Calculated properties

According to GGA-PBEsol, triclinic ordered AgMg0.5Hg0.5AsS3 (No. 1) has a volume of 20.9 Å³/atom.
At the r²SCAN level, tetragonal CeRu2Si2 (No. 139) shows a volume of 16.9 Å³/atom. In experiments on it, the volume is 17.15 Å³/atom (diffraction).
According to GGA-PBEsol, orthorhombic YNiC2 (No. 38) has a volume of 11.8 Å³/atom.
At the PET-OMAD-S (machine-learned potential) level, rhombohedral InTaO2 (No. 166) shows a volume of 16.3 Å³/atom.
At the CHGNet 0.3.0 (machine-learned potential) level, trigonal CaBe2As2 (No. 164) shows a volume of 17.7 Å³/atom.
At the r²SCAN level, NiAs-type PtSb (P63/mmc) (+1% biaxial strain in the (0001) plane) shows a volume of 21.1 Å³/atom. As measured, unstrained PtSb (P63/mmc) has a volume of 20.10 Å³/atom (diffraction).
At the PBEsol+D3(BJ) level, AgBr (F-43m) (+1% biaxial strain in the (001) plane) shows a volume of 27.9 Å³/atom. Experimentally, unstrained AgBr (Fm-3m) has a volume of 24.07 Å³/atom (diffraction).
According to GGA-PBEsol, cubic perovskite strontium hafnate has a volume of 13.9 Å³/atom.
According to SevenNet-l3i5 (machine-learned potential), AgCuHgI4 (P222) has a volume of 37.8 Å³/atom.
According to r²SCAN, rhombohedral Li3In2 (No. 166) has a volume of 18.8 Å³/atom. In experiments on it, the volume is 19.18 Å³/atom (diffraction).
According to PET-OMat-S (machine-learned potential), tetragonal SnSi2Ge3 (No. 119) (+1% biaxial strain in the (001) plane) has a volume of 24.6 Å³/atom.
At the PBE+D3(BJ) level, trigonal BiSbS2 (No. 156) (+3.6% biaxial strain in the (0001) plane) shows a volume of 26.3 Å³/atom.
According to MACE-MPA-0 (machine-learned potential), tetragonal LaPd2Sb2 (No. 129) has a volume of 23.3 Å³/atom.
According to PET-OMat-S (machine-learned potential), rhombohedral PtPdNi4 (No. 166) has a volume of 13.4 Å³/atom.
According to GGA-PBEsol, tetragonal ordered Hf0.75Zr0.25O2 (No. 115) has a volume of 10.9 Å³/atom.
At the LDA level, trigonal MoVTe2Se2 (No. 156) (+1.5% biaxial strain in the (0001) plane) shows a volume of 22.2 Å³/atom.
According to r2SCAN+D3(BJ), monoclinic TaWS2Te2 (No. 8) (+2% uniaxial strain along [010]) has a volume of 22.3 Å³/atom.
At the SevenNet-0 (machine-learned potential) level, orthorhombic PbNi2O3 (No. 65) (at 2 GPa) (remark: doubtful: it relaxed to a cell whose proportions differ from the given one's by over 8%) shows a volume of 14.0 Å³/atom.
According to GGA-PBE, rhombohedral La4Ti3O12 (No. 148) has a volume of 12.6 Å³/atom. As measured, La4Ti3O12 (R-3) has a volume of 12.33 Å³/atom (diffraction).
According to MACE-MPA-0 (machine-learned potential), hexagonal MgCo6P4 (No. 187) has a volume of 11.3 Å³/atom. Measurements on it find a volume of 11.62 Å³/atom (diffraction).
At the GGA-PBE level, trigonal LiSbS2 (No. 164) shows a volume of 21.2 Å³/atom.
According to PW91, tetragonal RuIr (No. 123) has a volume of 14.1 Å³/atom.
According to LDA, trigonal zirconium diselenide (No. 164) has a volume of 23.3 Å³/atom.
According to PET-OMAD-S (machine-learned potential), anatase TiO2 (I41/amd) (+1.5% biaxial strain in the (100) plane) has a volume of 11.5 Å³/atom. Measurements on unstrained TiO2 (I41/amd) find a volume of 11.37 Å³/atom (298 K, diffraction).
According to PET-OMat-S+D3(BJ) (machine-learned potential), hexagonal In3V3N8 (No. 174) (-1.6% biaxial strain in the (0001) plane) has a volume of 14.5 Å³/atom.
At the PET-MAD-S 1.6 (machine-learned potential) level, orthorhombic ordered Rb0.5Na0.5LiO (No. 31) (-1.2% uniaxial strain along [001]) shows a volume of 15.4 Å³/atom.
At the GGA-PBE level, In3Sn2 (C2/m) shows a volume of 27.4 Å³/atom.
At the SevenNet-0 (machine-learned potential) level, Cu2ZnSnSe4 (I-42m) (+1.6% biaxial strain in the (001) plane) shows a volume of 24.1 Å³/atom. Experimentally, unstrained Cu2ZnSnSe4 (I-42m) has a volume of 22.93 Å³/atom (diffraction).
According to GGA-PBEsol, hexagonal LiFeN (No. 186) (-1.5% uniaxial strain along [0001]) has a volume of 10.3 Å³/atom.
According to r2SCAN+rVV10, trigonal ordered Sn1.5Ge0.5C (No. 156) (at 2 GPa) has a volume of 19.4 Å³/atom.
At the LDA level, lithium fluoride (+1.6% uniaxial strain along [001]) shows a volume of 7.5 Å³/atom. Experiment gives unstrained LiF (Fm-3m) a volume of 8.17 Å³/atom (diffraction).
According to PET-MAD-S 1.6 (machine-learned potential), tetragonal SrCaPCl (No. 123) has a volume of 27.2 Å³/atom.